DFT results

L12 Pt3Fe in Pm-3m | DFT-PBEsol (remark: not the ground state) | volume per atom: 14 Å³ per atom [lab value: volume 14.42 Å³/atom (diffraction)]
Rh2HfAsP in P-3m1, superlattice, 2/2 stacking | DFT-r2SCAN | volume per atom: 16 Å³ per atom
Ba3Ca3S5 in C2/m, 2 + 2 superlattice | DFT-PBEsol | volume per atom: 29 Å³ per atom
Mo2NbZrGe2 in Pmn21 | r2SCAN+D3(BJ)-ATM | volume per atom: 17 Å³ per atom
Mn2AlGa in P4/mmm | PET-OMat-S (machine-learned potential) | volume per atom: 13 Å³ per atom
Ni3Nb2 in P4/nmm | MACE-MPA-0 (machine-learned potential) | volume per atom: 14 Å³ per atom
PbTi2 in Cmcm | DFT-r2SCAN | volume per atom: 19 Å³ per atom
PdNiCaGeSi in P4/nmm, superlattice, 1/1 stacking | HISS | volume per atom: 16 Å³ per atom